Simulation summary

crystal, space group, theory, remark, result, experimental value
ZnWMoO7, P21, DFT (r2SCAN), -, crystal density 6.18 g/cm^3; cohesive energy (E_coh) 5.54 eV per atom, -
TiNiSi-type CoMnSi, -, DFT-PBE, -, maximum local magnetic moment 2.86 μ_B; volume magnetization μ_0M 1.13 T; magnitude of the spin polarization at the Fermi level 39 %; min(E_non-FM) − E_FM 45 meV per magnetic atom, "ordered moment = 2.2 μB (powder, for Mn, neutron diffraction)"
hexagonal BeNi4La, #191, DFT (r2SCAN), -, volume 13.4 Å³/atom, -
tetragonal Al2Pt2Th, #129, DFT (r2SCAN), -, total magnetic moment per atom 0.05 μ_B/atom, -
Fe4Cr2O9, Cc, r2SCAN+U, -, E_form -1.92 eV per atom, -
orthorhombic Mo2CsBr7, #42, rev-vdW-DF2, -, E_form -0.82 eV per atom, -
tetragonal Ag2PdTi6, #139, DFT (r2SCAN), -, crystal density 6.72 g/cm^3; energy above the convex hull of competing phases 3 meV atom⁻¹; cohesive energy (E_coh) 4.39 eV per atom; total density of states (TDOS) at E_F 0.51 per eV per atom, -
monoclinic FeSi2O6H, #5, r2SCAN+U, the magnetic order is undecided, maximum local magnetic moment 4.06 μ_B; volume magnetization μ_0M 0.51 T; min(E_non-FM) − E_FM 0.0 meV per magnetic atom, -
half-Heusler SnNiU, -, DFT-PBE, -, total magnetic moment per atom 0.67 μ_B/atom, -
triclinic VFe2Ca2O8, #1, DFT (r2SCAN), -, maximum local magnetic moment 3.69 μ_B; volume magnetization μ_0M 0.00 T; min(E_non-FM) − E_FM -50 meV per magnetic atom, -
BaHg2Tl2, P42/mnm, DFT (r2SCAN), -, volume 30.5 Å³/atom, "volume = 29.02 Å³/atom (293 K, diffraction)"
tetragonal BiNa2Sb, #123, r2SCAN+rVV10, -, E_form -0.40 eV per atom, -
Tl2CaTa2O7, C2/m, hybrid DFT (HSE06), -, calculated E_g 2.68 eV, -
orthorhombic AlLiGeO4, #74, DFT (r2SCAN), -, crystal density 4.35 g/cm^3; energy above the convex hull of competing phases 8 meV atom⁻¹; cohesive energy (E_coh) 5.42 eV per atom, -
triclinic V7Cs3O16, #2, r2SCAN+U, -, E_form -2.45 eV per atom, -
rhombohedral Zn4KP3, #166, hybrid DFT (HSE06), -, calculated E_g 1.16 eV, -
hexagonal FeBeLaO4, #173, r2SCAN+U, -, total magnetic moment per atom 0.00 μ_B/atom, -
trigonal Co9O, #164, DFT-PBE, -, crystal density 8.19 g/cm^3; total density of states (TDOS) at E_F 0.88 per eV per atom, -
tetragonal CuZr4Mg2Li, #123, DFT (r2SCAN), -, volume 20.9 Å³/atom, -
LiAl2Te3I, Cm, HSEsol, -, total magnetic moment per atom 0.00 μ_B/atom, -
Cs3NiO2(O2)2, P-1, r2SCAN+U, -, volume 22.6 Å³/atom, -
BaNi3V2O8(OH)2, R-3m, r2SCAN+U, -, crystal density 4.60 g/cm^3; energy above the convex hull of competing phases -24 meV atom⁻¹, -
cubic Ir2Ba, #227, DFT (r2SCAN), -, E_form -0.12 eV per atom, -
Be2GaPTe2, P3m1, hybrid DFT (HSE06), -, calculated minimum vertical gap between the valence and conduction bands 2.02 eV, -